| crystal | space group | lab value | functional | remark | result |
|---|---|---|---|---|---|
| CdZn2STe2 | Cm | - | MACE-MPA-0 (machine-learned potential) | - | G_VRH 19.53 GPa; VRH Young's modulus 51.14 GPa; VRH Poisson's ratio 0.309; longitudinal sound speed in the polycrystalline material 3.692 km s⁻¹; transverse acoustic velocity v_T in polycrystalline form 1.939 km s⁻¹; θ_D^el 212.0 K |
| InGa3N4 | P3m1 | - | PBEsol | - | G_VRH 86.06 GPa; VRH Young's modulus 220.8 GPa; C11 289.8 GPa; C12 113.5 GPa; C13 93.44 GPa |
| Fe2Pt3Ni3 | P4mm | - | MACE-MPA-0 (machine-learned potential) | - | G_VRH 97.03 GPa; VRH Young's modulus 254.4 GPa; C11 318.5 GPa; C12 171.4 GPa; C13 182.7 GPa; C33 307.1 GPa |
| cubic perovskite barium titanate | - | Young's modulus 120 GPa (cubic, ceramic, above Tc), C11 214 GPa (cubic), C12 140 GPa (cubic), C44 119 GPa (cubic); BaTiO3 (tetragonal, P4mm): shear modulus 67 GPa (293 K, polycrystal average from single-crystal data) | PW91 | - | G_VRH 112.0 GPa; VRH Young's modulus 274.3 GPa; C11 290.6 GPa; C12 103.9 GPa; C44 126.4 GPa |
| PbSn5C6 | P3m1 | - | PET-MAD-S 1.6 (machine-learned potential) | - | G_VRH 80.55 GPa; VRH Young's modulus 197.6 GPa; C11 239.0 GPa; C12 79.26 GPa; C13 45.00 GPa; C33 267.1 GPa |
| ZrTiS2Se2 | P3m1 | - | PBE+D3(BJ) | doubtful | G_VRH 29.44 GPa; VRH Young's modulus 71.46 GPa; C11 127.3 GPa; C12 27.46 GPa; C13 14.46 GPa; C33 49.19 GPa |
| TiHfCN | Cm | TiHfCN (alloy, Fm-3m): Poisson's ratio 0.21 (sound velocity) | PET-OMAD-S (machine-learned potential) | - | G_VRH 170.5 GPa; VRH Young's modulus 415.1 GPa; VRH Poisson's ratio 0.217; longitudinal sound speed in the polycrystalline material 6.960 km s⁻¹; transverse acoustic velocity v_T in polycrystalline form 4.183 km s⁻¹; θ_D^el 624.1 K |
| fluorite-type nickel disilicide | - | - | PET-OMAD-S (machine-learned potential) | - | G_VRH 49.16 GPa; VRH Young's modulus 133.4 GPa; C11 215.5 GPa; C12 125.3 GPa; C44 52.08 GPa |
| HgCdZnTe3 | P3m1 | - | SevenNet-0+D3(BJ) (machine-learned potential) | - | G_VRH 8.74 GPa; VRH Young's modulus 24.52 GPa; C11 54.04 GPa; C12 35.46 GPa; C13 34.14 GPa; C33 65.28 GPa |
| Ba8Bi4OH2 | I4/mmm | - | PBEsol | - | G_VRH 20.43 GPa; VRH Young's modulus 50.99 GPa; C11 65.67 GPa; C12 19.43 GPa; C13 16.70 GPa |
| ordered In0.5Ga0.5Sb | P3m1 | - | PBE+D3(BJ) | doubtful | G_VRH 23.22 GPa; VRH Young's modulus 59.32 GPa; C11 77.07 GPa; C12 30.42 GPa; C13 22.33 GPa; C33 95.85 GPa |
| cubic lanthanum oxyfluoride | F-43m | - | PBE | - | G_VRH 47.10 GPa; VRH Young's modulus 124.8 GPa; ΔE (vs. R-3m phase) 55.69 meV per atom; VRH Poisson's ratio 0.325; longitudinal sound speed in the polycrystalline material 5.488 km s⁻¹ |
| face-centered cubic platinum | - | shear modulus 61 GPa (polycrystal, 291 K, pure, cast), Young's modulus 168 GPa (293 K), Poisson's ratio 0.38 (polycrystal, 295 K), longitudinal speed of sound 3900 m/s (298 K), transverse speed of sound 1.73 km/s (293 K), Debye temperature 240 K (calorimetric, low-temperature limit) | PBE | - | G_VRH 54.78 GPa; VRH Young's modulus 153.1 GPa; VRH Poisson's ratio 0.398; longitudinal sound speed in the polycrystalline material 3.943 km s⁻¹; transverse acoustic velocity v_T in polycrystalline form 1.625 km s⁻¹; θ_D^el 219.0 K |
| InGaSeTe | P-6m2 | - | LDA | - | G_VRH 17.49 GPa; VRH Young's modulus 44.44 GPa; C11 75.22 GPa; C12 23.97 GPa; C13 15.08 GPa; C33 44.38 GPa |
| LaSi6 | P4/nbm | - | MACE-MPA-0 (machine-learned potential) | - | G_VRH 26.40 GPa; VRH Young's modulus 72.71 GPa; C11 139.8 GPa; C12 80.83 GPa; C13 74.11 GPa; C33 148.5 GPa |
| LaZrFe4Si4 | C2/m | - | SevenNet-0 (machine-learned potential) | - | G_VRH 55.88 GPa; VRH Young's modulus 149.7 GPa |
| ordered Mg0.8Cd0.2S | R3m | - | MACE-MPA-0 (machine-learned potential) | - | G_VRH 18.27 GPa; VRH Young's modulus 49.40 GPa; C11 86.47 GPa; C12 43.42 GPa; C13 37.02 GPa; C33 91.27 GPa |
| GaAl5N6 | P-6m2 | - | PET-OMat-S (machine-learned potential) | - | G_VRH 108.8 GPa; VRH Young's modulus 273.3 GPa; C11 343.4 GPa; C12 176.6 GPa; C13 123.0 GPa; C33 217.1 GPa |
| ScSi2NbO8 | I-4m2 | - | MACE-MPA-0+D3(BJ) (machine-learned potential) | - | G_VRH 90.87 GPa; VRH Young's modulus 238.3 GPa; C11 367.7 GPa; C12 78.83 GPa; C13 143.7 GPa; C33 452.5 GPa |
| Ga6PAs2Sb3 | P3m1 | - | PBEsol | - | G_VRH 36.25 GPa; VRH Young's modulus 90.54 GPa; C11 113.7 GPa; C12 35.47 GPa; C13 29.37 GPa; C33 125.2 GPa |
| α-tin | - | C11 69 GPa (cubic, single crystal), C12 29.3 GPa (inelastic neutron scattering), C44 36.2 GPa (gray tin, 300 K); Sn (beta (white tin), I41/amd): Poisson's ratio 0.33; Sn (β (tetragonal), I41/amd): shear modulus 20.6 GPa; Sn (β, I41/amd): Young's modulus 49.9 GPa (293 K) | LDA | - | G_VRH 22.98 GPa; VRH Young's modulus 58.90 GPa; C11 66.29 GPa; C12 34.17 GPa; C44 29.23 GPa; VRH Poisson's ratio 0.281 |
| zinc-blende cadmium sulfide | F-43m | CdS (P63mc): Young's modulus 45 GPa; CdS (hexagonal, P63mc): shear modulus 15 GPa (polycrystal, 293 K) | PBE | - | G_VRH 17.46 GPa; VRH Young's modulus 47.27 GPa; C11 66.97 GPa; C12 47.39 GPa; C44 25.70 GPa |
| MgGa2As2 | R-3m | - | PET-MAD-S 1.6 (machine-learned potential) | - | G_VRH 35.90 GPa; VRH Young's modulus 90.82 GPa; C11 117.7 GPa; C12 37.90 GPa; C13 37.48 GPa; C33 117.9 GPa |
| normal spinel magnesium orthostannate | - | - | MACE-MPA-0 (machine-learned potential) | - | G_VRH 67.78 GPa; VRH Young's modulus 176.4 GPa; C11 204.3 GPa; C12 119.6 GPa; C44 92.94 GPa; VRH Poisson's ratio 0.301 |